At the PET-MAD-S 1.6 (machine-learned potential) level, ScInN2 in P-4m2 (-1% biaxial strain in the (001) plane) shows a V/N of 15.0 Å³ per atom.
At the DFT-PBEsol level, nickeline (NiAs) in P63/mmc shows a V/N of 13.9 Å³ per atom. As measured, it has a volume of 14.07 Å³/atom (diffraction).
According to DFT-PBEsol, zinc-blende GaP in F-43m has a calculated band gap Eg of 1.45 eV. Measurements on it find a band gap of 2.25 eV (zincblende, indirect).
According to AM05, TaNbN2 in P-3m1 has a density of electronic states g(E) within roughly 0.2 eV on either side of the Fermi level of 0.185 states/eV per atom.
According to r²SCAN+D3(BJ)-ATM, LaAuGe in P63mc (remark: doubtful) has a density of electronic states g(E) within roughly 0.2 eV on either side of the Fermi level of 0.179 states/eV per atom.
According to DFT-PBEsol, ZrHfNb2N4 in P-6m2 has a compression modulus of 302 GPa.
According to DFT-PBEsol, GaBPSb in P3m1 (at 6 GPa) has a cell length a of 3.667 Å, a c-axis lattice parameter of 6.158 Å, a calculated density of 5.401 g/cm^3, a mean nearest-neighbour distance of 2.111 Å, a shortest P nearest-neighbour distance of 1.953 Å and a distance from P to its farthest first-shell neighbor of 1.953 Å.
At the DFT (r2SCAN) level, B1 MgS shows a V/N of 17.5 Å³ per atom. In experiments on it, the volume is 17.61 Å³/atom (diffraction).
At the LAK level, ordered Sn0.25Si0.75 in P3m1 (+2% equibiaxial strain in (0001), other strain components zero) shows a calculated band gap Eg of 0.40 eV.
At the DFT-PBEsol level, Na4IF3 in Pm-3m shows a calculated density of 2.892 g/cm^3, a mean nearest-neighbour distance of 2.705 Å, a cell length a of 5.410 Å, a mean I–neighbor distance (6 nearest neighbors) of 2.705 Å and a mean F–neighbor distance (6 nearest neighbors) of 2.705 Å.
According to DFT-PBE, fluorite-type PtGa2 in Fm-3m has a V/N of 18.1 Å³ per atom. When it is measured, the volume is 17.21 Å³/atom (diffraction).
At the DFT-PBEsol level, Cs2PbCl6 in Fm-3m ((001) biaxial strain, ε = +1.2%) shows an elastic strain energy of 0.440 meV atom⁻¹ and an average in-plane stress (tensile positive) of 0.183 GPa.